Calculated properties

Formula & Symmetry & System & Functional & Remark & Result & experimental value \\
\hline
Ba2Zr7O16 & R-3 & Nb on Zr's site, site 3a at 0 0 0 & r2SCAN with HSE06 band edges & - & emission width at 300 K (hole capture at charge 0) 0.58 eV & - \\
Cu$_3$AsSe$_2$S$_2$ & C2 & - & GW (G₀W₀@HSE06) & - & theoretical band gap 0.4 eV & - \\
CIPS (CuInP2S6) & Cc & - & r2SCAN + SOC & - & undoped Seebeck coefficient (900 K) -594 μV/K & - \\
Ti$_4$FeIr & P4/mmm & - & r2SCAN & - & field gradient Vzz (Fe) -0.16 ×10²¹ V/m²; field gradient Vzz (Ir) -6.30 ×10²¹ V/m²; field gradient's asymmetry (Ir) 0.00; quadrupole coupling size (Ir) 124 MHz; highest NQR line (Ir) 62.2 MHz & - \\
Cu3Au2Ga2 & C2/m & 197Au Mössbauer spectrum & r2SCAN & - & quadrupole splitting (Au) 1.15 mm/s; field gradient Vzz (Au) 10.0 ×10²¹ V/m²; field gradient's asymmetry (Au) 0.69 & - \\
Ba$_2$Y(CO$_3$)$_2$F$_3$ & Pbcn & substitutional La on the Ba site, in the growth limit that most favours this defect & r2SCAN with HSE06 band edges & - & formation energy with Fermi level at valence band top (charge +1) -2.90 eV; formation energy with Fermi level at valence band top (charge 0) 2.93 eV; formation energy with Fermi level at valence band top (charge -1) 8.31 eV; formation energy with Fermi level at valence band top (charge -2) 14.88 eV; formation energy with Fermi level at valence band top (charge -3) 20.93 eV & - \\
FePd$_6$Zn$_2$ & P4$_2$/mnm & - & r2SCAN + SOC & - & orbital moments (spins along c, Fe) 0.047 μB; orbital moments (spins along a, Fe) 0.043 μB & - \\
PbCo(PO$_4$)$_2$ & C2/m & - & r2SCAN+U & - & mean electron mass 0.72 m_e & - \\
Ti$_3$SnO$_8$ & Immm & neutral Sn-site vacancy, in the tin-rich limit & r2SCAN & - & unrelaxed formation energy 12.72 eV; change of net moment 2 μB & - \\
Y$_3$AlC$_3$ & Pmma & p-type conduction & r2SCAN + SOC & The undoped crystal's own electrons and holes change the coefficient by 10 μV/K or more up to 10²¹ per cm³ at 300 K, up to 10²¹ at 600 K and up to 10²¹ at 900 K, and the second set's often at heavier doping and lower temperature too. Those values, of which some even have their sign reversed, hang on the overlap, and on giving electrons and holes the same relaxation time. r2SCAN can close a real gap. HSE06 gives these bands no gap & Seebeck coefficient at 900 K (doping 1e+20 per cm³) -3 μV/K & - \\
Ta3W(PO4)6 & R3 & at 300 K & r2SCAN+U & - & frequency below which heat is carried (90%) 126 cm-1 & - \\
α-dysprosium & - & - & B3LYP & - & volume 33 Å³/atom & volume 31.52 Å³/atom (diffraction) \\